Calculated properties

HfWC2 in R-3m, -2% uniaxial strain along [1-100]
functional: PBE
average strain perpendicular to the loading direction: 0.494 %

PtSe2, atomically thin sheet, +1.5% biaxial strain in its plane
functional: PBEsol+SOC
ΔE vs. the undeformed cell: 5.124 meV/atom
average in-plane stress (tensile positive): 1.372 N/m

K3MoF6 in Fm-3m, at 15 GPa
functional: r2SCAN
largest on-site spin moment: 2.530 Bohr magnetons

HfTeSe in P-3m1, +0.75% shear strain between [1-100] and [11-20]
functional: optB88-vdW
density of states within about 0.4 eV of the Fermi energy: 0.172 states/eV per atom
ΔE vs. the undeformed cell: 0.205 meV/atom
τ: 0.285 GPa

AuPdSn2 in P3m1
functional: optB88-vdW
remark: doubtful: it includes the strain energy of another functional's geometry
enthalpy of formation: -0.33 eV atom⁻¹

Hf4ZrN5 in R-3m
functional: PET-MAD-S 1.6 (machine-learned potential)
elastic constant C44: 177.3 GPa
polycrystalline Poisson's ratio ν (Hill average): 0.255
polycrystalline P-wave velocity: 5.670 km/s
polycrystalline transverse sound velocity: 3.249 km/s
elastic-constant Debye temperature TD: 472.9 K

wurtzite InAs in P63mc, +2% biaxial strain in the (0001) plane
functional: PBE
remark: without LO-TO splitting
highest phonon wavenumber at q = 0 (without LO–TO splitting): 193 1/cm
measured: InAs (P63mc): highest zone-centre phonon = 217.2 cm⁻¹ (nanostructure, 78 K, Raman scattering)

Ce3Tl in Pm-3m, +1% biaxial strain in the (001) plane
functional: SevenNet-0 (machine-learned potential)
volume per atom: 28.4 Å³ per atom